| compound | symmetry | method | result | measured |
|---|---|---|---|---|
| RbKMnCl5 | Pmmm | r2SCAN+U | cell volume per atom 30 Å³ per atom | - |
| LiScTi₂O₆ | No. 26 | QSGW | minimum direct band gap (QSGW) 6.29 eV | - |
| YRuAl₃ | No. 221 | r2SCAN meta-GGA | cell volume per atom 18 Å³ per atom | - |
| Mg₅V₃O₈ | No. 3 | r2SCAN+U | formation energy -2.7 eV atom⁻¹ | - |
| CePt₃Si | No. 99 | r2SCAN meta-GGA | cell volume per atom 18 Å³ per atom | - |
| Ni3TeO6-type Mn₂FeWO₆ | - | r2SCAN meta-GGA | largest atom-resolved magnetic moment 4.04 μB; saturation magnetisation μ_0M_s 0.00 T; energy advantage of parallel spin alignment over the best alternative arrangement -117 meV per magnetic atom | - |
| gadolinium bromide tungstate | No. 2 | r2SCAN+rVV10 | formation energy -2.7 eV atom⁻¹ | - |
| wolframite-type MgWO4 | P2/c | HSE06 hybrid DFT | calculated bandgap 4.9 eV | band gap 4.06 eV (wolframite, monoclinic) |
| palladium phosphide sulfide | No. 15 | r2SCAN meta-GGA | formation energy -0.5 eV atom⁻¹ | - |
| BeClF | Pna21 | AFQMC on cohesion (against r2SCAN) | AFQMC correction to the cohesive energy -0.03 eV atom⁻¹ | - |
| Sc₂UHfN₄ | No. 139 | HSE06 hybrid DFT | calculated bandgap 0.0 eV | - |
| rock-salt VN | Fm-3m | r2SCAN meta-GGA | largest atom-resolved magnetic moment 1.05 μB; saturation magnetisation μ_0M_s 0.00 T; magnitude of the spin polarization at the Fermi level 0.0 %; energy advantage of parallel spin alignment over the best alternative arrangement -141.1 meV per magnetic atom | - |